Calculated properties

Within DFT (PBEsol), Fe2InN (P63/mmc, #194) is found to have a net magnetic moment of 0.4 μB/atom. Within DFT-LDA, 2H-VTe2 is found to have a volume of 23 Å³/atom. When VTe2 (C2/m) is measured, the volume is 24.47 Å³/atom (diffraction). Within HSE06+D3(BJ), C18H14N2S4 (P21/c, #14) (+0.5% biaxial strain in the (100) plane) is found to have a calculated smallest direct gap of 3.168 eV, an energy relative to the unstrained cell of 0.001 meV/atom and a mean in-plane stress, positive in tension of 0.111 GPa. Within PET-OMAD-S (machine-learned potential), Ta5Nb2 (I4/mmm, #139) is found to have an elastic constant C44 of 22.51 GPa, a Poisson's ratio (Hill average) of 0.434, a longitudinal speed of sound in a polycrystal of 3.676 km/s, a transverse speed of sound in a polycrystal of 1.255 km/s and an elastic Debye temperature of 163.2 K. Within r2SCAN meta-GGA, La3Rh2NiSn3 (P-62m) is found to have a volume of 23 Å³/atom. tetragonal zircon BiVO4 (I41/amd, #141) (-1.2% biaxial strain in the (001) plane) was studied in DFT (PBEsol), where its mean electron effective mass equals 1.12 m_e. AlAg (Pmma, #51) was studied in HISS, where its density of states within about 0.2 eV of the Fermi level equals 0.154 states/eV per atom. Ni7Cd (Fm-3m, #225) was studied in MACE-MPA-0 (machine-learned potential), where its longitudinal speed of sound in a polycrystal equals 5.513 km/s, its transverse speed of sound in a polycrystal equals 2.925 km/s and its elastic Debye temperature equals 425.6 K. K2TeBr4I2 (C2/m, #12) was studied in HSEsol, where its calculated smallest direct gap equals 2.754 eV. Ga8Se5S3 (P3m1) was studied in GLLB-SC, where its calculated band gap equals 2.1 eV. Within DFT (PBEsol), Au2ZnSnS4 (P-42c, #112) is found to have a volume of 22 Å³/atom. Ti7W6O30 (P3, #143) was studied in DFT (PBEsol), where its lowest optical phonon at the zone centre (negative if imaginary) equals 43.37 cm⁻¹. Ta2CrMn (Fm-3m, #225) was studied in SCAN+rVV10, where its volume equals 14 Å³/atom. Within MS-PBEl, In3Se2S (P3m1, #156) is found to have a mean electron effective mass of 0.15 m_e. V2Pd (Fmmm) was studied in BEEF-vdW, where its density of states within about 0.4 eV of the Fermi level equals 1.110 states/eV per atom. Within GFN1-xTB (tight binding), In4AlP4As (R3m, #160) (+1% biaxial strain in the (11-20) plane) is found to have a volume of 26 Å³/atom. Within HSE06 hybrid DFT, In3Al4P4As3 (R3m, #160) (at 4.5 GPa) is found to have a change in volume of -5.261 %. Fe2AgGa3 (P4/mmm) (no spin) was studied in RPA@PBEsol (remark: doubtful: it includes the strain energy of another functional's geometry), where its energy relative to the ferromagnetic start equals 12.20 meV per Fe atom. Within r²SCAN+rVV10, C3H6CrN2O6 (P21/m, #11) (at 1 GPa) is found to have a lowest optical phonon at the zone centre (negative if imaginary) of 21.11 cm⁻¹. LaPdCuLi (R3m, #160) (+1.2% shear strain between [11-20] and [1-100]) was studied in vdW-DF2, where its density of states within about 0.2 eV of the Fermi level equals 0.495 states/eV per atom and its mean Fermi velocity equals 4.294 10⁵ m/s. IrNi3Cu3Al (R3m, #160) was studied in DFT (PBEsol), where its formation energy equals -0.1 eV/atom. Sr3Mg2Li2As4 (P-3m1, #164) was studied in r2SCAN meta-GGA, where its mean electron effective mass equals 0.41 m_e. Within SevenNet-l3i5 (machine-learned potential), Cs2NaIrCl6 (Fm-3m, #225) is found to have a shear modulus (Hill average) of 9.79 GPa, a Young's modulus (Hill average) of 25.29 GPa, an elastic constant C11 of 32.83 GPa, an elastic constant C12 of 13.97 GPa, an elastic constant C44 of 10.04 GPa and a Poisson's ratio (Hill average) of 0.292. Bi6O8S (R-3, #148) was studied in WC (remark: doubtful: it includes the strain energy of another functional's geometry), where its formation energy equals -1.1 eV/atom.